| formula | symmetry | case | method | volume [Å³/atom] | experiment |
|---|---|---|---|---|---|
| rock-salt zinc monoxide | Fm-3m, no. 225 | uniaxial [001] strain of -1.5% | DFT (LDA) | 9 | unstrained ZnO (P63mc): volume = 11.90 Å³/atom (293 K, diffraction) |
| rhombohedral CoF6Sr | R-3m, no. 166 | - | r2SCAN+rVV10 | 12 | - |
| tetragonal La2O5Te2Zr2 | I4/mmm, no. 139 | at 3 GPa | r2SCAN+rVV10 | 20 | - |
| tetragonal InNSc2Y | P4/mmm, no. 123 | - | AM05 | 19 | - |
| orthorhombic Au3F2Se | Immm, no. 71 | - | HISS | 18 | - |
| rhombohedral ordered Ga0.2Al0.8N | R3m, no. 160 | - | GAM | 11 | - |
| orthorhombic Ba2SSe3Te2 | Fmm2, no. 42 | - | DFT (r2SCAN) | 31 | - |
| cubic CoFeRhSi | F-43m, no. 216 | uniaxial [001] strain of -1% | DFT (r2SCAN) | 12 | - |
| trigonal GeSiV | P3_212, no. 153 | - | r2SCAN-L | 14 | - |
| ZrTe | P-6m2 | +2.4% biaxial strain in the (10-10) plane | mBEEF | 24 | unstrained ZrTe (P-6m2): volume = 23.68 Å³/atom (diffraction) |
| trigonal As3Ga2In4Sb3 | P3m1, no. 156 | - | PET-MAD-S 1.6 (machine-learned potential) | 30 | - |
| tetragonal AuCaSnZn2 | I4mm, no. 107 | - | hybrid DFT (HSE06) | 22 | - |